Task: estimate the DFT (LDA) result for KBiZr2O6 (P4/mmm).
Answer: me* 0.42 m₀

Q: What does rSCAN give for trigonal tantalum niobium carbide TaNbC (P3m1) ((10-10) plane strained biaxially by +3%) (remark: doubtful: the k-mesh, or the interpolation on it, may be too coarse)?
A: The average DOS within approximately ±0.2 eV of the Fermi level is 0.278 states/eV per atom.

Q: What does PBE+D3(BJ) give for VTaSe4 (P-6m2) (-0.8% biaxial strain in the (0001) plane)?
A: The average DOS within approximately ±0.2 eV of the Fermi level is 0.626 states/eV per atom, the spin polarization around the Fermi energy is -20.87 %, the largest local magnetic moment (spin contribution) is 0.808 Bohr magnetons, the strain energy is 1.758 meV atom⁻¹ and the average in-plane stress (tensile positive) is -1.634 GPa.

Q: What does SevenNet-l3i5 (machine-learned potential) give for Ru4GeSn3 (R3)?
A: The volume per atom is 17.2 Å³/atom.

Task: estimate the hybrid DFT (HSE06) result for a 2D form of ordered W0.5Mo0.5S2.
Answer: calculated minimum direct energy gap 2.238 eV

Q: What does DFT-PBEsol give for tetragonal lanthanum yttrium aluminum oxide LaYAl2O6 (I-42m) (uniaxial strain ∥ [100]: +1.6%)?
A: The hole conductivity effective mass (directional harmonic mean) is 1.054 m₀, the strain energy is 2.446 meV atom⁻¹ and the applied uniaxial stress (σ > 0 for tension) is 4.643 GPa.

Task: estimate the PBE+D3(BJ) result for LiAlI4 (Pban).
Answer: volume per atom 37.1 Å³/atom

Q: What does DFT-PBEsol give for trigonal magnesium cadmium zinc sulfide MgCd4ZnS6 (P3m1) ((10-10) plane strained biaxially by +1.2%)?
A: The calculated E_gap is 1.24 eV.

Q: What does PET-OMAD-S (machine-learned potential) give for fluorite-type RuO2 (P = 3 GPa)?
A: The volume per atom is 9.0 Å³/atom.
In the lab, RuO2 (P42/mnm) at ambient pressure shows a volume of 10.46 Å³/atom (diffraction).

Task: estimate the DFT (LDA) result for Rb (Im-3m).
Answer: average DOS within approximately ±0.2 eV of the Fermi level 0.899 states/eV per atom and average vF 7.005 10⁵ m/s

Q: What does DFT-PBEsol give for ZrSi3O8 (C222)?
A: The heat of formation is -2.79 eV per atom.

Task: estimate the MACE-MPA-0 (machine-learned potential) result for rhombohedral ordered CdIn1.5Ga0.5O4 (R-3m) ((0001) plane strained biaxially by -1.6%).
Answer: strain energy 5.512 meV atom⁻¹ and average in-plane stress (tensile positive) -4.063 GPa

Task: estimate the DFT-PBEsol result for cubic YZn2 intermetallic (Fd-3m).
Answer: νH 0.270, longitudinal sound velocity vl (polycrystalline) 4.488 km/s, aggregate shear-wave velocity VS 2.518 km/s and elastic Debye temperature θD 316.8 K

Q: What does DFT-PBE give for monoclinic ordered Ta0.5Nb0.5C (C2/m) (lattice fixed to that of TaNbN2)?
A: The average nearest-neighbor distance ⟨dNN⟩ is 2.200 angstrom and the average of the 6 shortest interatomic distances from the C site is 2.216 angstrom.

Task: estimate the DFT-PBE result for orthorhombic barium tin zirconium oxide BaSnZr2O6 (Pmm2) ((010) plane strained biaxially by -2.4%).
Answer: volume per atom 14.6 Å³/atom

Task: estimate the DFT (LDA) result for orthorhombic AlBN2 (Pmc2_1) (uniaxial strain ∥ [100]: +1%).
Answer: calculated E_gap 4.23 eV

Task: estimate the DFT-PBE result for LiCu2 (P-3m1).
Answer: heat of formation -0.02 eV per atom

Task: estimate the DFT-PBEsol result for tetragonal lithium hafnium vanadium oxide Li2HfVO4 (P4/mmm).
Answer: net spin moment 0.23 μB/atom

Task: estimate the RPBE result for orthorhombic CaCsI2Br (Pmmm) ((001) plane strained biaxially by +1%).
Answer: strain energy 0.777 meV atom⁻¹ and average in-plane stress (tensile positive) 0.269 GPa

Q: What does DFT (r2SCAN) give for MgIn2HfO6 (P-3m1) (+1.5% uniaxial strain along [11-20])?
A: The volume per atom is 12.7 Å³/atom.

Task: estimate the SevenNet-l3i5 (machine-learned potential) result for SrCaSn2O6 (Imm2).
Answer: heat of formation -2.21 eV per atom

Task: estimate the DFT (r2SCAN) result for tetragonal GaScP2O8 (P-4).
Answer: heat of formation -2.65 eV per atom

Q: What does optB88-vdW give for L12 FePt3 (Pm-3m) (remark: not the ground state)?
A: The net spin moment is 1.05 μB/atom.
When FePt3 (disordered fcc, Fm-3m) is measured, the saturation moment per atom is 1 μB (disordered by cold working, low temperature).

Task: estimate the MACE-MPA-0 (machine-learned potential) result for orthorhombic bismuth vanadium selenide BiVSe4 (Cmmm).
Answer: volume per atom 27.0 Å³/atom